Within PBEsol+SOC, zinc-blende MnTe (+1.5% biaxial strain in the (111) plane, other dimensions held) is found to have an electronic DOS in a window of about ±0.2 eV centered on the Fermi energy of 0.576 states/eV per atom, a maximum site-projected spin moment of 4.294 μB and a magnitude of the largest atomic orbital magnetic moment of 0.028 μB. Experiment gives unstrained MnTe (P63/mmc) an ordered moment of 4.35 μB (single crystal, for Mn, single-crystal neutron diffraction at 90 K).

Hf2TiCrN4 [Pmm2] (-1.6% biaxial strain in the (100) plane) was studied in GGA-PBEsol, where its electronic DOS in a window of about ±0.2 eV centered on the Fermi energy equals 0.400 states/eV per atom, its spin polarization ratio near the Fermi energy equals 6.46 %, its maximum site-projected spin moment equals 1.996 μB, its E(ε) − E(0) equals 10.13 meV atom⁻¹ and its mean in-plane normal stress in the tension-positive convention equals -9.422 GPa.

Within HSE, NbRuCoPt [Pmmm] (+1.5% biaxial strain in the (001) plane) is found to have an electronic DOS in a window of about ±0.2 eV centered on the Fermi energy of 0.272 states/eV per atom and a mean carrier speed at the Fermi energy of 6.759 10⁵ m/s.

Within OFR2, HfZrB$_{4}$ [P6/mmm, hexagonal] (-3% biaxial strain in the (10-10) plane) is found to have an electronic DOS in a window of about ±0.2 eV centered on the Fermi energy of 0.099 states/eV per atom, an E(ε) − E(0) of 37.49 meV atom⁻¹ and a mean in-plane normal stress in the tension-positive convention of -20.69 GPa.

Y3Pd2Mg4 [C2/m] (on the lattice of Y3Pd2Zn4) was studied in GGA-PBEsol, where its electronic DOS in a window of about ±0.2 eV centered on the Fermi energy equals 0.693 states/eV per atom.

Mg$_{3}$Pd$_{2}$Zn [Cmmm, orthorhombic] was studied in WC, where its electronic DOS in a window of about ±0.2 eV centered on the Fermi energy equals 0.320 states/eV per atom.

AmI$_{3}$ [P6$_{3}$/m, hexagonal] was studied in PBEsol+SOC (remark: doubtful), where its electronic DOS in a window of about ±0.2 eV centered on the Fermi energy equals 1.533 states/eV per atom.

WNi$_{8}$ [I4/mmm, tetragonal] was studied in r²SCAN, where its electronic DOS in a window of about ±0.2 eV centered on the Fermi energy equals 1.177 states/eV per atom, its isotropic shear modulus μ (Hill approximation) equals 98.19 GPa, its Hill Young's modulus E$_{H}$ equals 259.8 GPa, its C$_{11}$ equals 409.3 GPa, its C$_{12}$ equals 115.1 GPa and its C$_{13}$ equals 208.0 GPa.

Within GGA-PBEsol, Hf$_{2}$TaV$_{3}$C$_{4}$ [P$\bar{3}$m1, trigonal] (on the lattice of Ti2TaV3C4) is found to have an electronic DOS in a window of about ±0.2 eV centered on the Fermi energy of 0.495 states/eV per atom, a spin polarization ratio near the Fermi energy of 12.09 % and a maximum site-projected spin moment of 0.543 μB.

AgCu [P4/mmm, tetragonal] (-2.25% uniaxial strain along [110], other dimensions held) was studied in r²SCAN, where its electronic DOS in a window of about ±0.2 eV centered on the Fermi energy equals 0.272 states/eV per atom, its mean carrier speed at the Fermi energy equals 10.54 10⁵ m/s, its E(ε) − E(0) equals 4.233 meV atom⁻¹ and its uniaxial stress (tension positive) equals -4.025 GPa.

Nb$_{3}$Zr$_{2}$W$_{3}$ [Immm, orthorhombic] (+3.6% shear strain between [100] and [001]) was studied in r²SCAN, where its electronic DOS in a window of about ±0.2 eV centered on the Fermi energy equals 0.993 states/eV per atom, its E(ε) − E(0) equals 3.789 meV atom⁻¹ and its tangential stress equals 1.933 GPa.

Within HISS, Nb2Ti3V4 [P-3m1] is found to have an electronic DOS in a window of about ±0.2 eV centered on the Fermi energy of 0.528 states/eV per atom.

Hf2FeSi [Cmcm] was studied in r²SCAN, where its electronic DOS in a window of about ±0.2 eV centered on the Fermi energy equals 0.451 states/eV per atom, its spin polarization ratio near the Fermi energy equals 6.47 % and its maximum site-projected spin moment equals 1.412 μB.

Within r2SCAN+SOC, WNb$_{2}$S$_{3}$Se$_{3}$ [P3m1, trigonal] is found to have an electronic DOS in a window of about ±0.2 eV centered on the Fermi energy of 0.532 states/eV per atom.

Ti$_{5}$Ir$_{3}$Ga$_{2}$ [P3m1, trigonal] (on the lattice of Ti5Cu3Ga2) was studied in r²SCAN, where its electronic DOS in a window of about ±0.2 eV centered on the Fermi energy equals 0.947 states/eV per atom.

Within GGA-PBEsol, FeCo$_{2}$Pt$_{4}$Ni [P2/m, monoclinic] (-1% biaxial strain in the (100) plane) is found to have an electronic DOS in a window of about ±0.2 eV centered on the Fermi energy of 1.134 states/eV per atom, a spin polarization ratio near the Fermi energy of -55.03 %, a maximum site-projected spin moment of 2.835 μB, an E(ε) − E(0) of 3.521 meV atom⁻¹ and a mean in-plane normal stress in the tension-positive convention of -4.362 GPa.

Within vdW-DF3-opt1, WPt$_{4}$Ir$_{3}$ [I4/mmm, tetragonal] is found to have an electronic DOS in a window of about ±0.2 eV centered on the Fermi energy of 1.029 states/eV per atom.

Co$_{3}$Al$_{2}$ [P4/mmm, tetragonal] was studied in PBEsol+SOC, where its electronic DOS in a window of about ±0.2 eV centered on the Fermi energy equals 0.679 states/eV per atom, its maximum site-projected spin moment equals 1.777 μB and its magnitude of the largest atomic orbital magnetic moment equals 0.072 μB.

Within HSE, BaAgCu$_{2}$ [R$\bar{3}$m, rhombohedral] is found to have an electronic DOS in a window of about ±0.2 eV centered on the Fermi energy of 0.327 states/eV per atom, a mean carrier speed at the Fermi energy of 6.642 10⁵ m/s, an isotropic shear modulus μ (Hill approximation) of 15.55 GPa, a Hill Young's modulus E$_{H}$ of 41.59 GPa, a C$_{11}$ of 84.57 GPa and a C$_{12}$ of 48.20 GPa.

Within WC, Hf3SnC4 [Pm] (on the lattice of Ge3SnC4) is found to have an electronic DOS in a window of about ±0.2 eV centered on the Fermi energy of 0.529 states/eV per atom.

Within vdW-DF, BaYFeNiO$_{5}$ [P4mm, tetragonal] is found to have an electronic DOS in a window of about ±0.2 eV centered on the Fermi energy of 0.395 states/eV per atom, a spin polarization ratio near the Fermi energy of -19.84 % and a maximum site-projected spin moment of 3.580 μB.

SnGe [P6$_{3}$/mmc, hexagonal] was studied in AM05, where its electronic DOS in a window of about ±0.2 eV centered on the Fermi energy equals 0.541 states/eV per atom and its mean carrier speed at the Fermi energy equals 9.661 10⁵ m/s.

Co$_{2}$Ni$_{3}$ [Immm, orthorhombic] was studied in GGA-PBEsol, where its electronic DOS in a window of about ±0.2 eV centered on the Fermi energy equals 1.107 states/eV per atom and its spin polarization ratio near the Fermi energy equals -72.47 %.

Sc$_{5}$PdGe$_{4}$ [P4/mmm, tetragonal] was studied in vdW-DF2, where its electronic DOS in a window of about ±0.2 eV centered on the Fermi energy equals 0.908 states/eV per atom.